Simulation summary

## NbW<sub>3</sub>S<sub>8</sub> in Imm2, orthorhombic, (010) biaxial strain, ε = -1%
GFN1-xTB (tight binding) results
calculated energy band gap: 0.0 eV

## CsTlF<sub>2</sub> in P4/mmm, tetragonal
PBE results
V/N: 26 Å³ per atom

## TiSnS4 in P-3m1, +1.6% biaxial strain in the (0001) plane
GW (G₀W₀@PBE) results
calculated min. direct gap: 1.454 eV

## 14H-SiC in P3m1, -2.4% biaxial strain in the (0001) plane
GFN1-xTB (tight binding) results
m<sub>e</sub>*: 0.63 m0
measured: unstrained SiC (phase not stated): electron mass 0.6 m_e (mean value)

## Pb2SnTiO6 in Pmm2, +0.8% biaxial strain in the (001) plane
LDA results
remark: doubtful
m<sub>h</sub>* (harmonic average over directions): 0.628 m0

## ordered CdS<sub>0.75</sub>Se<sub>0.25</sub> in Pmm2, orthorhombic, +1.6% (001) biaxial strain, out-of-plane dimension fixed
Stillinger-Weber (force field) results
E<sub>strain</sub>: 5.549 meV atom⁻¹
avg. in-plane stress (+ = tension): 2.114 GPa

## LiAgF2 in R-3m, -1% uniaxial strain along [1-100]
PBE results
remark: without LO-TO splitting
ω<sub>max</sub>(Γ): 459 cm-1

## Ti3N2O3 in Cmcm
PBE0 results
calculated min. direct gap: 3.610 eV

## PbO, sheet, -1.2% uniaxial strain in its plane, at right angles to a shortest lattice vector
r2SCAN results
transverse in-plane strain ε<sub>trans</sub>: 0.330 %

## SnSiGe2 in P-4m2, +2.4% uniaxial strain along [001]
r2SCAN results
lowest zone-centre optic mode frequency (negative when imaginary): 52.42 cm-1

## Sn in Cmce
SevenNet-0 (machine-learned potential) results
V/N: 28 Å³ per atom
measured: Sn (I41/amd): volume 27.05 Å³/atom (diffraction)

## 2H-CuGaO2 in P63/mmc
r2SCAN+D3(BJ) results
m<sub>e</sub>*: 0.49 m0

## HfZrPt<sub>6</sub>B in P4mm, tetragonal
PBE results
density: 16.92 g/cc
average nearest-neighbor distance: 2.494 Å
lattice parameter a: 3.936 Å
cell length c: 9.190 Å
mean radius of the first coordination shell around the platinum site: 2.738 Å

## Li<sub>2</sub>GaAlO<sub>4</sub> in C2/m, monoclinic, +3% (010) biaxial strain, out-of-plane dimension fixed
HSE06@PBE results
calculated energy band gap: 6.0 eV

## AlTaO<sub>4</sub> in P1, triclinic, Cm-ordered, unlike-pair fraction 62%
PBE results
energy per atom referenced to the Cmc21 atomic arrangement: -73.96 meV atom⁻¹

## Mg<sub>2</sub>GeSiN<sub>4</sub> in Pc, monoclinic, +0.8% [100] uniaxial strain
PBEsol results
calculated energy band gap: 3.3 eV

## ScIn<sub>2</sub>GaO<sub>6</sub> in R3, rhombohedral
vdW-DF results
calculated energy band gap: 2.0 eV

## ScAlO<sub>3</sub> in R32, rhombohedral, at a pressure of 4 GPa
PBE results
calculated min. direct gap: 4.589 eV

## ordered AlP<sub>0.5</sub>As<sub>0.5</sub> in Cm, monoclinic, +0.5% [100] uniaxial strain
PBEsol results
calculated min. direct gap: 1.583 eV

## Sr<sub>2</sub>TiNbO<sub>6</sub> in P4/mmm, tetragonal
SCAN results
density of states within about 0.2 eV of the Fermi energy: 0.214 states/eV per atom

## NaGa<sub>4</sub> in I4/mmm, tetragonal, -0.5% [001] uniaxial strain
PET-OMat-S (machine-learned potential) results
V/N: 21 Å³ per atom
measured: unstrained NaGa4 (I4/mmm): volume 19.96 Å³/atom (diffraction)

## PbFeZr<sub>2</sub>O<sub>6</sub> in P4/mmm, tetragonal
MACE-MPA-0 (machine-learned potential) results
lowest zone-centre optic mode frequency (negative when imaginary): -228.1 cm-1

## moschelite (HgI)
rev-vdW-DF2 results
m<sub>e</sub>*: 0.18 m0

## MgCo<sub>2</sub>O<sub>4</sub> in Pmmn, orthorhombic
r2SCANh results
calculated energy band gap: 2.9 eV